| Crystal | Symmetry | System | measured | Functional | Remark | Result |
|---|---|---|---|---|---|---|
| tetragonal SiS2 | - | - | - | PBEsol0 | - | calculated smallest valence-to-conduction band gap at the same k-point 4.558 eV |
| Hf2SnS6 | - | sheet | - | GGA-PBEsol | - | calculated electronic band gap 1.0 eV |
| CuInHfTiO6 | R3 | - | - | r2SCAN meta-GGA | doubtful | orientationally averaged effective hole mass (harmonic average) 4.096 mₑ |
| Ta2Nb3VN6 | P3m1 | P3m1 ordering, 5% unlike pairs | - | GGA-PBEsol | - | energy relative to the P3m1 ordering with 10% unlike pairs 0.807 meV per atom |
| Ag3Zn3CdSn | Pmm2 | - | - | GGA-PBE | - | cell volume per atom 19 Å³ per atom |
| SrPbHf2O6 | P4/mmm | - | - | r2SCAN meta-GGA | - | calculated electronic band gap 3.9 eV |
| RbBF4 | P4/mbm | - | - | DFT-LDA | doubtful: it relaxed to a cell whose proportions differ from the given one's by over 8% | effective mass of electrons 0.52 mₑ |
| KZnLaH6 | P3m1 | - | - | revPBE | - | calculated smallest valence-to-conduction band gap at the same k-point 1.908 eV |
| CsVMo2O8 | P-3m1 | at 8 GPa | - | GGA-PBEsol | - | volumetric strain -15.73 % |
| Pt3Hg | Pm-3m | - | - | r2SCAN meta-GGA | - | minimum optical phonon frequency ω_min at the Γ point (imaginary modes negative) 95.51 cm^-1 |
| HgZnTe2 | R3m | (11-20) biaxial strain, ε = +2.4% | - | Stillinger-Weber (force field) | - | cell volume per atom 32 Å³ per atom |
| In4Se3S | P3m1 | - | - | rev-vdW-DF2 | doubtful: the gap is so narrow that the bands may be inverted | orientationally averaged effective hole mass (harmonic average) 0.095 mₑ |
| PtNiGeSi | Pm | (010) biaxial strain, ε = -2% | - | PET-OMat-S (machine-learned potential) | - | cell volume per atom 14 Å³ per atom |
| AgNiCu2Al4 | Pmmm | - | - | GGA-PBE | - | largest Ag–ligand distance in the first coordination shell 3.150 Å |
| Ba3Fe2O6 | I4/mmm | - | - | DFT-LDA | - | calculated electronic band gap 0.0 eV |
| TiTaSiGe | Pmmm | (010) in-plane biaxial strain of -3%, no out-of-plane cell relaxation | - | GGA-PBE | - | mean NN distance 2.521 Å; shortest Si nearest-neighbour distance 2.506 Å; largest Si–ligand distance in the first coordination shell 2.996 Å |
| InGaAl2P4 | Pm | - | - | PBE0@PBE | - | calculated electronic band gap 2.7 eV |
| B1 ZrC | - | at 5 GPa | ZrC (Fm-3m) at ambient pressure: zone-centre TO phonon 13 THz, or 434 cm⁻¹ (zone-centre optical mode, TO and LO not distinguished) | DFT-LDA | without LO-TO splitting | top zone-centre optical mode 466 cm^-1 |
| cubic perovskite PbHfO3 | - | - | PbHfO3 (perovskite, Pbam): band gap 3.4 eV (optical measurement) | SCAN | - | calculated electronic band gap 2.7 eV |
| Al3P2As | P3m1 | +1.5% axial strain in the [0001] direction | - | GGA-PBE | - | calculated smallest valence-to-conduction band gap at the same k-point 2.239 eV |
| TaNb3O8 | Cmmm | - | - | SevenNet-0 (machine-learned potential) | - | minimum optical phonon frequency ω_min at the Γ point (imaginary modes negative) 63.62 cm^-1 |
| Ag2S | Cmcm | (001) biaxial strain, ε = -1% | unstrained Ag2S (α, acanthite, P21/c): band gap 0.9 eV (300 K, direct) | HSE06 hybrid DFT | - | calculated smallest valence-to-conduction band gap at the same k-point 2.231 eV |
| Bi2CTe | Cm | - | - | AM05 | - | N(E) within ~0.2 eV of EF 0.164 states/eV per atom; mean Fermi velocity ⟨vF⟩ 4.438 10⁵ m/s |
| LaIn3 | Pm-3m | in the LuIn3 lattice | unstrained LaIn3 (AuCu3 type, Pm-3m): band gap 0 eV (a metal, no gap) | GGA-PBE | - | calculated electronic band gap 0.0 eV |
| KScO2 | R-3m | ε = +3% along [1-100], all other strain components zero | - | GGA-PBEsol | - | calculated electronic band gap 3.5 eV |
| SmZnSi | P4/nmm | -1.5% axial strain in the [100] direction | - | SevenNet-0 (machine-learned potential) | - | cell volume per atom 20 Å³ per atom |
| GaAlP2 | R3m | +4.5% biaxial strain in the (0001) plane | - | GGA-PBEsol | - | minimum optical phonon frequency ω_min at the Γ point (imaginary modes negative) 92.13 cm^-1 |
| Si4C3Ge | Cm | - | - | GGA-PBE | - | cell volume per atom 13 Å³ per atom |
| TiMo2VTe8 | Pm | (001) in-plane biaxial strain of -3.6%, no out-of-plane cell relaxation | - | vdW-DF-cx | - | calculated electronic band gap 0.0 eV |
| MgAl2SnO6 | R32 | - | - | DFT-LDA | - | orientationally averaged effective hole mass (harmonic average) 0.692 mₑ |
| InAlAsSb | Pmm2 | - | - | GGA-PBE | - | cell volume per atom 30 Å³ per atom |
| La2Sb | I4/mmm | -1% biaxial strain in the (001) plane | - | GGA-PBE | - | N(E) within ~0.2 eV of EF 1.348 states/eV per atom; strain-induced change in total energy 1.895 meV per atom; ⟨σ∥⟩ (tension positive) -0.966 GPa |